When O₇Pb₃Zr₂ in I4/mmm, no. 139 is calculated with SevenNet-l3i5 (machine-learned potential), the cell volume per atom is 15.7 Å³ per atom.
We ran PBE on AsCuF₄ in Cmmm, no. 65 (at 6 GPa) and found that its cell volume per atom is 13.2 Å³ per atom.
We ran MACE-MPA-0 (machine-learned potential) on Ba₆GaN₅ in P6₃/mcm, no. 193 and found that its cell volume per atom is 25.4 Å³ per atom.
We ran PBEsol on La2TaNbO8 in P2 (-1% uniaxial strain along [001]) and found that its a is 5.306 Å, its b-axis length is 5.687 Å, its c-axis length is 5.402 Å, its ρ is 6.971 g/cc, its mean nearest-neighbour distance is 1.999 Å and its shortest bond length from Nb to its first coordination sphere is 1.856 Å.
When Ge5Si in Imm2 (-1% uniaxial strain along [100]) is calculated with PET-MAD-S 1.6 (machine-learned potential), the cell volume per atom is 22.3 Å³ per atom.
We ran LDA on CdMg₂O₄Zn in P4/mmm, no. 123 (+3% biaxial strain in the (001) plane, other dimensions held) and found that its theoretical energy band gap is 0.00 eV.
We ran PBEsol on TaNbSe8 in P422 (+1.6% biaxial strain in the (001) plane) and found that its density of states within about 0.2 eV of the Fermi energy is 0.262 states/eV per atom, its strain energy E_s is 4.580 meV/atom and its average in-plane normal stress (+ tensile, − compressive) is 2.051 GPa.
When ZrSi2O6 in C222 (on the lattice of GeSi2O6) is calculated with PBE0, the theoretical energy band gap is 6.83 eV.
We ran HSE06 on ordered Sc₀.₅In₀.₅N in P4/mmm, no. 123 (+2.25% shear strain between [100] and [001]) and found that its theoretical E_g (direct) is 2.017 eV.
When PtSi in P6₃mc, no. 186 is calculated with PBE, the cell volume per atom is 19.7 Å³ per atom. In the lab, PtSi (Pnma) shows a volume of 14.79 Å³/atom (diffraction).
When LuNi₂Si₂ in I4/mmm, no. 139 is calculated with PBEsol, the density of states within about 0.2 eV of the Fermi energy is 0.599 states/eV per atom.
When CoAuSe4 in P21/c (-2% biaxial strain in the (001) plane) is calculated with PBE, the density of states within about 0.4 eV of the Fermi energy is 0.535 states/eV per atom, the strain energy E_s is 6.562 meV/atom and the average in-plane normal stress (+ tensile, − compressive) is -2.654 GPa.
We ran PBEsol on LaPt5 in P6/mmm (-0.8% uniaxial strain along [1-100]) and found that its strain energy E_s is 0.790 meV/atom and its σ (uniaxial, tension positive) is -1.677 GPa.
When Al₃As₂GaPSb in Amm2, no. 38 (+3.6% biaxial strain in the (001) plane, other dimensions held) is calculated with PBE, the strain energy E_s is 26.20 meV/atom and the average in-plane normal stress (+ tensile, − compressive) is 4.442 GPa.
We ran r2SCAN on TiTaVSi6 in P2 (-3% biaxial strain in the (001) plane) and found that its cell volume per atom is 13.0 Å³ per atom.
When wurtzite BN is calculated with PBEsol, the static ε_r is 6.7. In experiments on BN (phase not stated), the static permittivity is 4 (ceramic, 298 to 373 K, at 10 MHz).